First-principles data

formula; space group; case; functional; remark; result; expt.
AgHg2InTe4; I-42m; -; r²SCAN; doubtful: the gap is so narrow that the bands may be crossed or inverted; computed E_gap 0.02 eV; -
Ir₂PtRh; Pmm2; -; PBEsol+DMFT; -; "largest lasting magnetic moment of any d shell in the paramagnetic regime 0.112 μ_B; maximum equal-time d-shell moment 1.281 μ_B; quasiparticle mass renormalisation 1.058"; -
pyrite-type N₂Si; -; +2% strain applied along the [111] axis; r²SCAN; -; "a-axis lattice constant 4.466 angstrom; crystal density 4.185 g/cm3; mean NN distance 1.618 angstrom; shortest bond length from N to its first coordination sphere 1.475 angstrom; maximum first-shell N–neighbour separation r_max 1.484 angstrom; strain averaged over the two transverse directions -0.140 %"; unstrained N2Si (Pa-3): a = 4.437 Å
LiZrSe2; P-3m1; -1.5% uniaxial strain along [0001]; HSEsol; -; cell volume per atom 19.2 Å³/atom; -
Zn2TiSnO6; R3; -; r2SCAN+rVV10; -; computed E_gap 3.18 eV; -
AgCuIn2Se4; I-4; at 4 GPa; HSE06; -; cell volume per atom 24.9 Å³/atom; -
Si₇Zr; Fm-3m; -; HSEsol; doubtful; N(E) within ~0.2 eV of EF 0.330 states/eV per atom; -
Mo3WO12; P1; -; r²SCAN; -; computed minimum vertical band gap 2.142 eV; -
ScTeH; P-6m2; -; PBE0; -; cell volume per atom 16.5 Å³/atom; -
Cs₃F₄Tl; R3m; under biaxial strain of -2% in the (0001) plane; HSE06; -; ε⊥ (normal to the (0001) plane) 2.106 %; -
Hg₂Mn₂STe₃; R3m; -; PBEsol; -; cell volume per atom 29.9 Å³/atom; -
F₈MgNbO₂V; Cm; +3.6% strain applied along the [100] axis; r2SCAN+D3(BJ); without LO-TO splitting; top zone-centre optical mode 1121 cm-1; -